First-principles data

orthorhombic AIS, (100) facet, film thickness 7.0 Å | PET-MAD-S 1.6 (machine-learned potential) | surface energy per unit area: 0.4 J/m^2
Hf2CuGa2 [P4/mbm] | DFT-LDA (remark: doubtful) | density of electronic states g(E) within roughly 0.2 eV on either side of the Fermi level: 0.420 states/eV per atom
Sn2GaPd9 [P4/mmm, tetragonal] | GGA-PBEsol | heat of formation: -0.5 eV atom⁻¹
Ba2Zn, (110) film, about 12 Å thick, with Hf for the outermost Ba | r²SCAN | WF: 3.6 eV
1T-hafnium diselenide, point defect Mo_Hf, 1 out of 9 | r²SCAN+rVV10 | calculated largest energy gap near the Fermi level: 0.533 eV | calculated HOMO-LUMO gap: 0.000 eV; vs lab value: undoped HfSe2 (CdI2-type layered hexagonal, P-3m1): band gap = 1.22 eV (single crystal, 300 K, optical absorption)
MgCd3Se4 [P-43m] | HLE17 | mh* (harmonic average over directions): 0.437 m0
alpha-MgCl2 [R-3m], sheet, 4 layers | rev-vdW-DF2 | mh* (harmonic average over directions): 7.208 m0
6R-tantalum diselenide, point defect Y_Ta (site 1 of 2), 1 out of 8 | mBEEF (remark: doubtful: the cells may differ in a second way, such as a distortion that only some of them made, so their differences needn't come from the stated change) | density of electronic states g(E) within roughly 0.4 eV on either side of the Fermi level: 0.440 states/eV per atom
BiGaSn6 [P4/mmm, tetragonal] | PBEsol+D3 (remark: doubtful: it includes the strain energy of another functional's geometry) | heat of formation: 0.0 eV atom⁻¹
Al5GaN5P [Cm, monoclinic], point defect C_N (site 2 of 5), 1 out of 15 | GGA-PBEsol (remark: doubtful) | calculated largest energy gap near the Fermi level: 0.410 eV
Al2ZnCu3 [Imma, orthorhombic], (001) facet, film thickness 18.8 Å | r²SCAN (remark: doubtful) | WF: 4.8 eV
In2CuAu3Sn3 [P3m1] | r²SCAN+SOC | density of electronic states g(E) within roughly 0.4 eV on either side of the Fermi level: 0.332 states/eV per atom
manganese aluminum (MnAl) [P4/mmm, tetragonal], (101) facet, film thickness 8.5 Å | HSE | density of electronic states g(E) within roughly 0.2 eV on either side of the Fermi level: 0.374 states/eV per atom | electron spin polarization in an energy window around EF: -22.23 % | maximum spin magnetic moment on a single atom: 3.905 Bohr magnetons
SnGe11Si4 [P1], neutral Ge vacancy (site 4 of 11), 32-atom cell, from the pure elements | MACE-MPA-0 (machine-learned potential) | E_form: 2.2 eV
CeRu2P2 [I4/mmm], Se substituting for P, 1 in 10 | HISS | density of electronic states g(E) within roughly 0.4 eV on either side of the Fermi level: 0.328 states/eV per atom
MgKSbBr2Cl4 [C2, monoclinic] | OFR2 | calculated band gap Eg: 3.2 eV
Cu2GeSeTe2 [Imm2, orthorhombic], (100) facet, film thickness 4.2 Å | r²SCAN | calculated minimum direct band gap: 0.831 eV
Ni4BaO8 [R-3m, rhombohedral], point defect Mn_Ni (site 1 of 2), 1 out of 8 | DFT-LDA (remark: doubtful: the cells may differ in a second way, such as a distortion that only some of them made, so their differences needn't come from the stated change) | density of electronic states g(E) within roughly 0.4 eV on either side of the Fermi level: 0.592 states/eV per atom | electron spin polarization in an energy window around EF: 22.49 %
ZrTi3Nb3 [P21/m], (001) surface, 14.6 Å film | MACE-MPA-0 (machine-learned potential) | surface energy per unit area: 1.9 J/m^2
Zr2Pt3Si4 [Cmce] | mBEEF | density of electronic states g(E) within roughly 0.4 eV on either side of the Fermi level: 0.328 states/eV per atom
Cd5MgS2Te4 [Cm, monoclinic], point defect V_Te× (site 3 of 4), 24-atom simulation cell | HSE | mean radial displacement of the defect's first coordination shell (positive outward): -0.086 Å | maximum host-atom displacement Δr_max: 1.199 Å
Co3Ir3W2 [P-6m2, hexagonal], point defect Ir_Co×, 24-atom simulation cell | GGA-PBEsol (remark: doubtful) | total spin moment per cell: 3.103 Bohr magnetons
AlW4Mo [C2/m, monoclinic] | GGA-PBEsol | longitudinal wave velocity of the polycrystalline aggregate: 5.254 km s⁻¹ | transverse sound velocity vt of the polycrystalline aggregate: 2.795 km s⁻¹ | elastic-constant Debye temperature TD: 373.2 K
B2 RuAl [Pm-3m], Y substituting for Ru, 1 in 16 | DFT-LDA | density of electronic states g(E) within roughly 0.4 eV on either side of the Fermi level: 0.769 states/eV per atom